First-principles data

r²SCAN+rVV10 run on CaY7Si8Te24 (R3) finished: compression modulus = 25 GPa
PET-MAD run on La3NiAlS7(10-10) surface (P63) finished: E_ads(CH4, molecular) (MLIP energies and geometries) = -0.39 eV
r²SCAN+rVV10 run on 1T-tantalum diselenide finished: modulus of rigidity = 31 GPa, elastic modulus (E) = 74 GPa
DFT (r2SCAN) run on Pt3Sn (P63/mmc) finished: cell volume per atom = 16 A^3/atom; vs experimental value: Pt3Sn (Pm-3m): volume 16.00 Å³/atom (diffraction)
DFT (r2SCAN) run on YScSb (P4/nmm), elements: metals finished: lowest antisite pair formation energy = 0.70 eV
DFT (r2SCAN) run on SrMgB2O5 (P21/c) finished: cell volume per atom = 11 A^3/atom
HSE06, with the vacuum from r²SCAN run on Ba2WO2N2(001) surface (P21/c) finished: HSE06 electron affinity = -0.20 eV, IP (HSE06, most stable facet) = 3.85 eV
r²SCAN+rVV10 run on CsTbTeCl2 (P4/mbm) finished: electron effective mass for density of states calculations = 1.14 m₀, hole density-of-states effective mass = 1.15 m₀, minimum energy separation to the next conduction band for states near the CBM = 0.00 eV, lightest principal electron mass = 0.25 m₀, effective electron mass mn* in the direction of largest mass = 0.85 m₀, absolute CBM offset between spin channels = 0.00 eV